Calculated properties

BeF2 in Cc by r2SCAN+rVV10 → atomic volume 15.8 Å3/atom; vs experiment: BeF2 (P6222): volume = 12.43 Å³/atom (diffraction)
ScYS2 in R-3m by anisotropic Eliashberg theory in r2SCAN → r2SCAN superconducting critical temperature from the anisotropic Eliashberg equations 6.4 K
BPO4 in Cm, gap: G0W0 by the Bethe-Salpeter equation (on r2SCAN's bands) → S_1 exciton binding energy (BSE) 1.161 eV, singlet–triplet exchange splitting of the lowest exciton 214.8 meV
AlCaSi in P6_3/mmc by PBEsol with the coupling to phonons → linear specific heat coefficient 4.46 mJ/(mol K²)
Sn3O4 in Pccn by r2SCAN with independent particles and HSE06's gap, at long wavelengths → IPA birefringence Δn(0) in the static limit 0.067, static refractive index in the independent-particle approximation 2.17
Li5NdB16O28 in P1 by a learned potential, Reuss's bound at 300 K, on a structure that the potential relaxed and DFT didn't → bulk modulus in the Reuss approximation at 300 K computed with a machine-learned force field 51.1 GPa
LiSiON in P3m1 by DFT (r2SCAN) → effective hole mass m_h* along the direction of largest mass 45.28 m_e, vertical energy spacing from the valence band edge to the next band below 0.00 eV, smallest vertical gap to the next band up among states near the conduction band edge 2.48 eV, minimum splitting between the top two valence bands near the VBM 0.00 eV
Sn3KSbTe5 in R3m by r2SCAN+rVV10 → ρ 5.76 g/cm³, energy relative to competing phases 1 meV atom⁻¹, cohesion energy 3.08 eV atom⁻¹